Simulation summary

Formula & Space group & System & Method & Remark & Result & measured \\
\hline
Ca3InN3 & P63/m & - & GGA-PBEsol & - & cell volume per atom 16.8 Å^3/atom & - \\
cubic Ni2As & No. 225 & Pt at the Ni position, 1 in 16 & r²SCAN & - & length of lattice vector a 5.456 angstrom; average bond length at the dopant site (4 nearest neighbors) 2.454 angstrom; volumetric strain based on volume per atom 1.974 % & - \\
hexagonal HgO & - & Mn at the Hg position, 1 in 12 & r2SCAN+rVV10 & doubtful: the moment doesn't fit the electron count, so bands are partly filled on this k-mesh & cell spin magnetic moment 4.654 μ_B; largest atomic spin magnetic moment 3.841 μ_B & - \\
monoclinic Ca2GeS4 & No. 4 & neutral vacant S site (site 1 of 4), 28-atom cell & HSE12 & - & calculated largest Eg near the Fermi energy 3.400 eV; calculated E_gap (HOMO-LUMO) 3.400 eV & - \\
tetragonal TaPt4 & No. 87 & - & EAM (force field) & - & cell volume per atom 15.7 Å^3/atom & - \\
Ga2Al5N7 & Imm2 & As substituting for N (site 1 of 4), 14.3% As & HSE & - & calculated E_gap (HOMO-LUMO) 0.000 eV & - \\
Ba6Mg2In & Fmmm & (110) surface, 11.2 Å film & HSE & - & D(E) averaged from about 0.2 eV below to about 0.2 eV above EF 0.834 states/eV per atom & - \\
monoclinic BiTeO4 & No. 5 & Sn at the Bi position (site 3 of 3), 1 in 4 & r²SCAN & - & cell spin magnetic moment 0.998 μ_B; largest atomic spin magnetic moment 0.207 μ_B & - \\
BaSr2S3 & C2/c & - & LDA & doubtful: it includes the strain energy of another functional's geometry & formation enthalpy -2.26 eV per atom & - \\
MgCdS2 & Pmc21 & - & HSE & - & length of lattice vector a 4.099 angstrom; lattice parameter b 7.079 angstrom; lattice parameter c 6.629 angstrom & - \\
(010) orthorhombic Zr3Ti2N5 surface & No. 71 & 8.9 Å film & GGA-PBEsol & - & surface energy per unit area 1.53 J m-2 & - \\
tetragonal In5S8 & No. 119 & Al at the In position (4-fold site), 1 in 10 & r²SCAN & - & D(E) averaged from about 0.4 eV below to about 0.4 eV above EF 0.657 states/eV per atom & - \\
rhombohedral Na3SmBr6 & No. 148 & - & GGA-PBEsol & - & length of lattice vector a 7.377 angstrom; lattice parameter c 20.22 angstrom; crystal density 3.653 g/cm3; mean nearest-neighbor separation 2.868 angstrom; minimum distance between any two atoms 2.843 angstrom & a = 7.408, c = 19.989 Å (single crystal, single-crystal XRD) \\
CdNiC2O6 & R-3 & - & DD-r2SCANH & - & calculated largest Eg near the Fermi energy 6.242 eV; calculated E_gap (HOMO-LUMO) 6.242 eV; largest atomic spin magnetic moment 1.802 μ_B & - \\
(010) monoclinic In5As2Sb3 surface & No. 8 & 9.0 Å film & EV93 & - & valence band maximum below the vacuum level 4.43 eV & - \\
trigonal TiVS2 & No. 162 & - & r²SCAN & - & crystal density 4.799 g/cm3; mean nearest-neighbor separation 2.425 angstrom; length of lattice vector a 5.607 angstrom; lattice parameter c 6.212 angstrom; mean Ti–neighbor distance (6 nearest neighbors) 2.433 angstrom; mean V–neighbor distance (6 nearest neighbors) 2.427 angstrom & - \\
ε-FeSi-type NiSi & - & Bi at the Si position, 1 in 16 & PET-OMat-S (machine-learned potential) & - & substitution energy E_sub 2.91 eV & - \\
marcasite-type RuN2 & - & - & optPBE-vdW & - & D(E) averaged from about 0.4 eV below to about 0.4 eV above EF 0.511 states/eV per atom & - \\
tetragonal Mn3Ni2 & No. 123 & - & r²SCAN & - & length of lattice vector a 2.905 angstrom; lattice parameter c 15.32 angstrom; crystal density 7.250 g/cm3; mean nearest-neighbor separation 2.543 angstrom; minimum distance between any two atoms 2.516 angstrom & - \\
(11-20) trigonal KLiRhF6 surface & No. 149 & 10.5 Å film & HSE & - & valence band maximum below the vacuum level 7.85 eV & - \\
AlB2-type ZrB2 & - & Al at the Zr position, 1 in 8 & LDA & - & D(E) averaged from about 0.4 eV below to about 0.4 eV above EF 0.104 states/eV per atom & - \\
Zr2TiPdTe8 & - & neutral Ti-on-Zr antisite (site 2 of 2) in a sheet, 36-atom cell & GGA-PBEsol & - & WF 4.69 eV & - \\
MnAs2F12 & P-1 & sheet, 1 layer & r²SCAN & - & electron affinity 5.21 eV & - \\
Ba2Ag3ZnAl4 & P-4m2 & neutral Al vacancy (site 2 of 3), 40-atom cell, from the pure elements & GGA-PBEsol & - & formation energy E_f 0.99 eV & - \\